According to LDA, PtSiCSn (P3m1) (at 12 GPa) has an electronic density of states near the Fermi level (within about 0.2 eV) of 0.280 states/eV per atom.
At the revTPSS level, MnFe₂Ni₉ (P3̄m1) shows a volume per atom of 11 A^3/atom.
At the r2SCAN level, LiMn₃Ni₄O₁₂ (Im3̄) shows a largest local magnetic moment (spin contribution) of 3.700 μ_B.
According to PBE, FeCo₃ (P6̄m2) has a volume per atom of 11 A^3/atom.
As measured, unstrained ZrNiSn (F-43m) has a volume of 18.91 Å³/atom (diffraction). At the LDA level, zirconium nickel tin half-Heusler (+1% (001) biaxial strain) shows a volume per atom of 18 A^3/atom.
At the CHGNet 0.3.0 (machine-learned potential) level, Ba₂RuNbO₆ (P4/mmm) (under uniaxial strain of +2% in the [110] direction) shows a volume per atom of 14 A^3/atom.
According to vdW-DF2, a freestanding sheet of MnNi₂Cl₆ has a formation energy per atom of -1.1 eV atom⁻¹.
At the PBEsol level, a sheet of SnS2 (+0.8% uniaxial strain along a shortest lattice vector) shows an elastic strain energy of 0.417 meV/atom and a uniaxial stress as force per unit width (positive for tension) of 0.550 N/m.
According to rev-vdW-DF2, WC₂SiO₈ (P3) has an electronic density of states near the Fermi level (within about 0.4 eV) of 0.364 states/eV per atom.
At the PBE+D3(BJ) level, Pt₃TeSe₅ (P3m1) (+1.5% (0001) biaxial strain) shows a calculated band gap of 0.0 eV.
According to r2SCAN, MoVS₄ (P6̄m2) has a magnetic moment of 0.2 Bohr magnetons per atom.
At the MACE-MPA-0 (machine-learned potential) level, Mo₂PtCo (P3m1) shows a volume per atom of 14 A^3/atom.